Calculated properties

According to rMS-RPBEl, Ca₂IrInN (calcium iridium indium nitride) (space group P4/mmm) has a density of states within about 0.4 eV of the Fermi level of 0.472 states/eV per atom.
At the DFT-r2SCAN level, GaAl₅Sb₆ (gallium aluminum antimonide) (space group C222) shows a volume of 29 Å³/atom.
According to OFR2, the Ti-Cu-Al compound TiCu₂Al (space group P2/m) has a density of states within about 0.2 eV of the Fermi level of 0.844 states/eV per atom and a mean Fermi velocity of 3.102 10⁵ m/s.
At the HLE16 level, RbAgSe (rubidium silver selenide) (space group P6₃/mmc) shows a mean electronic relative permittivity of 4.275 and a long-wavelength refractive index (mean over directions) of 2.067.
According to DFT-r2SCAN, ordered Cd₂Sn₀.₅Si₀.₅O₄ (space group F4̄3m) has a formation energy of -1.7 eV/atom.
According to DFT-r2SCAN, GeSiCSn (space group P3m1) has a formation energy of 0.4 eV/atom.
According to DFT-HSE06, GaAl4As5 (space group R3m) has a calculated smallest direct gap of 2.167 eV.
According to DFT-PBEsol, the Nb-W-Mo compound Nb₂W₃Mo₄ (space group P3̄m1) (biaxial ε∥ = -0.5%, (0001) plane) has a calculated band gap of 0.0 eV.
According to SCAN0, ScYAl₂N₄ (scandium yttrium aluminum nitride) (space group P2/m) has a calculated band gap of 2.8 eV.
At the revTPSS level, layered LiMoO₂ (space group R3̄m) (at p = 6 GPa) shows a volume of 9 Å³/atom.
At the rVV10 level, MgCuPd2 (space group P4/mmm) shows a mean Fermi velocity of 7.503 10⁵ m/s.
According to DFT-PBEsol, the Co-Al compound Co₂Al₃ (space group P3̄m1) (remark: without LO-TO splitting) has a highest zone-center phonon frequency of 391 cm-1.
According to DFT-PBEsol, the Ba-Mg-La compound BaMg₃La₂ (space group P4/mmm) has a lowest optical phonon at the zone centre (negative if imaginary) of 59.89 cm⁻¹, a resistivity from phonons at 300 K (in the basal plane) of 69.20 μΩ cm, a resistivity from phonons at 300 K (along c) of 92.71 μΩ cm, an electron-phonon coupling constant λ of 0.547 and an electrons' mean free path at 300 K of 2.980 nm.
At the DFT-HSE06 level, the Ti-Cu-Al compound TiCu₃Al₄ (space group P4/mmm) shows a lowest optical phonon at the zone centre (negative if imaginary) of 72.45 cm⁻¹.
According to DFT (LDA), ordered NbAs₀.₂₅P₀.₇₅ (space group Pmm2) (-4.5% biaxial strain parallel to (001), zero out-of-plane strain) has a density of states within about 0.2 eV of the Fermi level of 0.200 states/eV per atom.
According to optPBE-vdW, PtNO₂F₆ (space group Cmmm) has a volume of 13 Å³/atom.
At the DFT-PBEsol level, ZnCdO2 (space group P4/mmm) (+1.2% uniaxial strain along [001]) shows a volume of 12 Å³/atom.
At the DFT-PBEsol level, ordered GaP₀.₅As₀.₂₅Sb₀.₂₅ (space group P4̄m2) (remark: without LO-TO splitting) shows a highest zone-center phonon frequency of 351 cm-1.
According to DFT-PBEsol, TaTi₃CN₃ (space group P4mm) has a bulk modulus of 305 GPa.
At the LAK level, the Ca-Pd-Al compound CaPdAl₆ (space group P4/mmm) (biaxial ε∥ = -1.6%, (001) plane) shows a volume of 19 Å³/atom.
At the optB88-vdW level, MgTe (space group F-43m) shows a calculated smallest direct gap of 2.463 eV. In experiments on MgTe (F-43m), the band gap is 3.6 eV.
At the PET-OMAD-S+D3(BJ) (machine-learned potential) level, Cd4SSeTe2 (space group P-42m) (+2.25% shear strain between [001] and [100]) shows an energy relative to the unstrained cell of 0.856 meV/atom and a shear stress of 0.406 GPa.
According to DFT-HSE06, PbSc2GeO6 (space group R3) (on the lattice of PbSc2SnO6) has a calculated smallest direct gap of 3.506 eV.
According to DFT-HSE06, the Nb-Ta-V compound NbTaV (space group Imma) has a density of states within about 0.2 eV of the Fermi level of 0.877 states/eV per atom.
At the DFT-PBEsol level, NaHF2 (space group Pnnm) shows a static dielectric constant of 5.
According to MS-B86bl, the Au-Cu compound AuCu₅ (space group P6̄2m) has a volume of 12 Å³/atom.
At the DFT-r2SCAN level, Cu₂HgSiSe₂Te₂ (space group Fmm2) shows a lowest optical phonon at the zone centre (negative if imaginary) of 23.16 cm⁻¹.
According to BEEF-vdW, Na₂TlPO₄ (space group I4̄2m) has a volume of 15 Å³/atom.
At the DFT-PBEsol level, Hf₂ZnN (hafnium zinc nitride) (space group R3̄m) shows a volume of 15 Å³/atom.
According to DFT-PBEsol, LiBiH₆ (lithium bismuth hydride) (space group P312) has a volume of 10 Å³/atom.
At the DFT-PBEsol level, Ga3P2As (space group P3m1) (-2.25% biaxial strain in the (0001) plane) shows a strain normal to the (0001) plane of 1.069 %.
At the DFT-PBEsol level, LaPbSbO6 (space group P312) (at 20 GPa) (remark: without LO-TO splitting) shows a highest zone-center phonon frequency of 733 cm-1.